Calculated properties

HSE06@PBE run on Zr2N2O [I4/mmm], at 1.5 GPa finished: calculated E_gap = 2.95 eV
r2SCAN run on lanthanum iridium silicide (LaIrSi3) [I4mm, tetragonal], (001) plane strained biaxially by -1% finished: lattice parameter a = 4.244 Å, cell parameter along the c axis = 9.943 Å, density = 7.702 g cm⁻³, average nearest-neighbor distance ⟨dNN⟩ = 2.531 Å, d_min(Ir–first shell) = 2.382 Å, longest center-to-vertex distance in the Ir coordination polyhedron = 2.389 Å [measured: unstrained LaIrSi3 (BaNiSn3-type tetragonal, I4mm): a = 4.278, c = 9.831 Å (300 K, powder neutron diffraction)]
vdW-DF2 run on cuprostibite (dicopper antimonide) finished: D(E) averaged from about 0.2 eV below to about 0.2 eV above EF = 0.379 states/eV per atom
PBEsol run on InGaZnO4 (IGZO) [R3m, rhombohedral], ε_biax = +2.4% in the (0001) plane, all other strains zero (remark: doubtful) finished: static dielectric constant κ = 12.7
PBEsol run on HCrO2 [Pm, monoclinic], under uniaxial strain of +1.2% in the [001] direction finished: cell volume per atom = 8.3 Å³/atom [measured: unstrained HCrO2 (Pmn21): volume 7.82 Å³/atom (diffraction)]
MACE-MPA-0 (machine-learned potential) run on niobium titanium oxide (NbTi3O8) [Pmm2, orthorhombic], ε_biax = +2.4% in the (010) plane, all other strains zero finished: total energy per atom referenced to zero strain = 13.86 meV atom⁻¹, average in-plane stress (tensile positive) = 4.788 GPa
PBE run on In2AsSb [P4mm], started as Pmm2 finished: formation energy = 0.00 eV per atom
PBE run on intermetallic MnFe2Ni [P4mm, tetragonal] finished: magnetic moment = 0.85 μ_B/atom
Tersoff (force field) run on SiC (silicon carbide) [P6_3mc, hexagonal], (0001) plane strained biaxially by +0.8% finished: cell volume per atom = 10.2 Å³/atom [measured: unstrained SiC (R3m): volume 10.33 Å³/atom (diffraction)]
PBEsol run on alpha-germanium nitride, (11-20) plane strained biaxially by +3% (remark: doubtful) finished: total energy per atom referenced to zero strain = 22.32 meV atom⁻¹
MACE-MPA-0 (machine-learned potential) run on GaSe (gallium selenide), ultrathin sheet finished: lowest optical phonon frequency at Γ (imaginary shown as negative) = 56.85 cm⁻¹
LDA run on yttrium gallium nitride (YGa3N4) [Pm-3m, cubic] finished: cell volume per atom = 10.8 Å³/atom
MACE-MPA-0 (machine-learned potential) run on TaSiC2 [P3m1, trigonal] finished: elastic tensor component C44 = 41.48 GPa, νH = 0.356, aggregate compressional wave velocity VP = 5.597 km s⁻¹, polycrystalline transverse sound velocity = 2.644 km s⁻¹, Debye temperature derived from elastic moduli = 381.0 K
PET-MAD-S 1.6 (machine-learned potential) run on In2BSb3 [Imm2], -1.2% uniaxial strain along [001] finished: cell volume per atom = 28.2 Å³/atom
GFN1-xTB (tight binding) run on cobalt nickel silicide (Co2NiSi6) [I4/mmm, tetragonal], (100) plane strained biaxially by +1% finished: total energy per atom referenced to zero strain = 1.350 meV atom⁻¹, average in-plane stress (tensile positive) = 1.535 GPa
PBE run on FeZrCaSrO6 [F-43m, cubic] finished: lattice parameter a = 7.888 Å, density = 5.019 g cm⁻³, average nearest-neighbor distance ⟨dNN⟩ = 2.080 Å
PBEsol run on hexagonal rubidium magnesium fluoride, (0001) plane strained biaxially by -1.2% finished: cell volume per atom = 13.7 Å³/atom
LDA run on Pb2SeTe [P4mm], -1% uniaxial strain along [001] finished: total energy per atom referenced to zero strain = 0.863 meV atom⁻¹, σ_uniaxial (tensile > 0) = -0.951 GPa
GFN1-xTB (tight binding) run on B8 aluminum arsenide (remark: doubtful: it relaxed to a cell whose proportions differ from the given one's by over 8%; without LO-TO splitting) finished: maximum zone-center phonon frequency (no LO-TO splitting) = 282 cm⁻¹ [measured: AlAs (zinc blende, F-43m): highest zone-centre phonon 363 cm⁻¹ (Raman)]
MEAM (force field) run on Fe (iron) [I4/mmm, tetragonal], +2.25% shear, axes [110] and [001] finished: total energy per atom referenced to zero strain = 1.388 meV atom⁻¹, shear stress = 1.693 GPa
PBE run on HfTiC2 [Pmmn], +0.75% biaxial strain in the (010) plane finished: cell volume per atom = 11.6 Å³/atom
PBE+D4 run on Zn2Mg2Si4P3N5 [P1, triclinic], under uniaxial strain of -1% in the [100] direction finished: calculated E_gap = 1.70 eV
PBEsol run on platinum nickel titanium silicide (PtNi3Ti2Si2) [Pm, monoclinic], under uniaxial strain of +1.2% in the [001] direction finished: D(E) averaged from about 0.2 eV below to about 0.2 eV above EF = 0.454 states/eV per atom, total energy per atom referenced to zero strain = 0.627 meV atom⁻¹, σ_uniaxial (tensile > 0) = 1.329 GPa
HSE06@PBE run on BaPbZr2O6 [P4/mmm], +3% uniaxial strain along [110] finished: calculated E_gap = 4.63 eV
WC run on D03 GaFe3 finished: D(E) averaged from about 0.2 eV below to about 0.2 eV above EF = 0.834 states/eV per atom, mean Fermi speed = 2.514 10⁵ m/s, spin polarization P close to the Fermi level = -35.82 %, maximum local spin moment = 2.383 μ_B [measured: ordered moment 2.5 μB (for Fe)]
PBE+D3(BJ) run on MoWSe2Te2 [P3m1, trigonal], (0001) plane strained biaxially by -1% finished: hole effective mass (harmonic mean over directions) = 1.136 m₀, total energy per atom referenced to zero strain = 2.808 meV atom⁻¹, average in-plane stress (tensile positive) = -1.970 GPa
rev-vdW-DF2 run on ZrMoSeTe3 [P3m1] finished: density = 6.804 g cm⁻³, average nearest-neighbor distance ⟨dNN⟩ = 2.752 Å, lattice parameter a = 3.661 Å, cell parameter along the c axis = 13.64 Å, mean distance d_avg of the 6 nearest atoms from the Zr site = 2.789 Å
PBEsol0 run on ordered AlAs0.75Sb0.25 [Pmm2, orthorhombic], (100) plane strained biaxially by -1.6% finished: calculated E_gap = 2.28 eV
optB88-vdW+U run on lead zinc iodide (PbZnI4) [P3m1, trigonal] finished: electron effective mass m* = 0.46 m₀
HSE06 run on Pb3SeTe2 [P3m1, trigonal] finished: calculated E_gap = 1.08 eV
PBE run on intermetallic Pt3CoNi8 [Pmmm, orthorhombic] finished: D(E) averaged from about 0.4 eV below to about 0.4 eV above EF = 1.401 states/eV per atom, spin polarization P close to the Fermi level = -54.49 %, maximum local spin moment = 1.817 μ_B
TPSS run on chalcopyrite copper gallium sulfide finished: calculated E_gap = 0.98 eV [measured: band gap 2.53 eV (with an exciton binding energy of 29 meV added, extrapolated to 0 K, by photoluminescence, on a single crystal)]